r2SCAN+SOC gives Y₂LuAlS₆ (#146) a mean atomic volume of 22.6 Å³ per atom.

DD-r2SCANH predicts that Ba₃AsBr₃ (#221) (same cell size and shape as Sr₃AsBr₃) has a calculated E_gap of 1.60 eV.

r2SCAN predicts that ordered Hf₀.₂₅Zr₀.₇₅Ga (#8) (remark: without LO-TO splitting) has an ω_max(Γ) of 254 cm⁻¹.

r2SCAN gives Zn₆S₂Se₃Te (#156) a hole eff. mass (directional harmonic avg.) of 0.333 m0.

r2SCAN gives HfCo3 (Pm-3m) a ρ of 11.61 g/cm^3, an average nearest-neighbor distance of 2.619 Å, a lattice constant a of 3.705 Å and a ⟨dNN⟩ (Co site, 12-fold coordination) of 2.619 Å.

HSE06 gives silica (#20) a calculated E_gap of 7.49 eV. Experiment gives SiO2 (hexagonal, P3121) a band gap of 8.9 eV (direct).

HSE06 predicts that Ni₂CuAuSn₈ (#139) has a calculated E_gap of 0.00 eV.

r2SCAN+rVV10 predicts that MnCdZnO₃ (#164) (remark: not the ground state) has an E_f of -1.58 eV per atom.

r2SCAN0 predicts that Cs2K2GaI5 (C2) has a calculated E_gap of 4.79 eV.

HISS gives BaMgAg₂In₂ (#164) a mean atomic volume of 27.0 Å³ per atom.

PBEsol predicts that WTiSi₂ (#99) (same cell size and shape as WMoSi₂) has an electronic DOS in a window of about ±0.2 eV centered on the Fermi energy of 0.491 states/eV per atom, a ⟨vF⟩ of 4.882 10⁵ m/s, an unscreened plasma energy averaged over polarisation directions of 4.971 eV, a free-carrier plasma energy in the ab plane of 5.656 eV, a c-axis Drude plasma frequency of 3.187 eV and a direction-averaged ρλ of 10.67 10⁻¹⁶ Ω m².

HISS predicts that Na₂AgTlCl₆ (#146) has a calculated E_gap of 2.98 eV.

HSE06 predicts that wurtzite magnesium telluride (-1.5% (0001) biaxial strain) has a mean atomic volume of 33.1 Å³ per atom. As measured, unstrained MgTe (P63mc) has a volume of 32.42 Å³/atom (diffraction).

SOGGA gives RuAuF₆ (#148) (remark: not the ground state) a net spin moment of 0.37 μB/atom.

GW (G₀W₀@HSE06) predicts that InGaSTe2 (Cc) (-1.5% biaxial strain in the (001) plane, other dimensions held) has a calculated E_gap of 2.48 eV.

WC gives Hf₂PdAu (#225) an E_f of -0.54 eV per atom.

r2SCAN predicts that ordered In₀.₂₅Ga₀.₇₅N (#38) (-2% (001) biaxial strain) has a mean atomic volume of 12.2 Å³ per atom.

PET-MAD-S 1.6 (machine-learned potential) gives In2TiF6 (C2/m) (remark: without LO-TO splitting) an ω_max(Γ) of 582 cm⁻¹.

PBEsol predicts that Cu₂ZnPd (#225) has an E_f of -0.17 eV per atom.

PBEsol predicts that BeZn₃S₂Se₂ (#160) has a compression modulus of 75 GPa.

LDA predicts that Rb₂Na₂HgAs₂ (#166) (same cell size and shape as K₂Na₂HgAs₂) has a minimum optical phonon frequency ω_min at the Γ point (imaginary modes negative) of 22.12 cm⁻¹.

HSE06 gives LaCu₂HgSi (#107) an electronic DOS in a window of about ±0.2 eV centered on the Fermi energy of 0.386 states/eV per atom.

PBEsol predicts that zinc-blende cobalt mononitride (at a pressure of 6 GPa) has an electronic DOS in a window of about ±0.2 eV centered on the Fermi energy of 0.692 states/eV per atom and a ⟨vF⟩ of 5.120 10⁵ m/s.

TASK gives gadolinium orthogallate (#167) a largest atomic spin magnetic moment of 6.756 μB.